Simulation summary

[r²SCAN+U] monoclinic In2Ni2O5 in P2/c, no. 13: E_form = -1.56 eV per atom
[r²SCAN+rVV10] monoclinic TiTeF8 in P21/c, no. 14: E_form = -2.98 eV per atom
[r2SCAN] orthorhombic Nb8C in Pmn21, no. 31: E_form = -0.17 eV per atom
[HSE06] KBa5Hf4RuTcO18 in P2/m: E_form = -2.89 eV per atom
[r²SCAN+rVV10] monoclinic Ta3Te5 in C2/m, no. 12: E_form = -0.39 eV per atom
[r2SCAN] rhombohedral Ca3N2 in R32, no. 155: E_form = -0.75 eV per atom; vs experiment: Ca3N2 (Ia-3): formation enthalpy = -431 kJ/mol (298 K, Barin thermochemical tables)
[r2SCAN] orthorhombic NiBa2As2 in Cmcm, no. 63: E_form = -0.94 eV per atom
[r²SCAN+U] Co3AuO6 in P21/c: E_form = -0.81 eV per atom